According to DFT-LDA, Na₄Ag₄Se₂TeS [I4mm, #107] (under uniaxial strain of -0.8% in the [100] direction) (remark: doubtful: the gap is so narrow that the bands may be crossed or inverted) has a calculated smallest direct gap of 0.070 eV.
According to HSEsol, MgZn₃S₃Se [P3m1, #156] has a calculated smallest direct gap of 2.921 eV.
At the DFT-LDA level, Se [P3121] (-1% biaxial strain in the (0001) plane) (remark: doubtful: the gap is so narrow that the bands may be crossed or inverted) shows a calculated smallest direct gap of 0.131 eV. As measured, unstrained Se (P3221) has a smallest direct gap of 1.95 eV (at an unstated temperature).
At the DFT-LDA level, ordered Hf₀.₂Zr₀.₈O₂ [I4/m, #87] (under biaxial strain of -1.5% in the (001) plane) shows a calculated smallest direct gap of 3.532 eV.
According to HSE03, Cs₃FBr₂ [P-6m2, #187] has a calculated smallest direct gap of 5.145 eV.
At the GW (G₀W₀@PBEsol) level, cubic indium phosphide [F-43m, #216] shows a calculated smallest direct gap of 1.179 eV. As measured, InP (F-43m) has a band gap of 1.3 eV (p-type).
At the PBE0@PBE level, WMoS2Se2 [Cm] (+1.5% biaxial strain in the (100) plane) shows a calculated smallest direct gap of 2.567 eV. In experiments on WMoS2Se2 (alloy, P63/mmc), the optical gap is 1.74 eV (nanostructure, UV-Vis absorbance).
At the DFT (PBE) level, ordered Zr₀.₂₅Ti₀.₇₅O₂ [C222, #21] (ε = +1.5% along [010], all other strain components zero) shows a calculated smallest direct gap of 2.261 eV.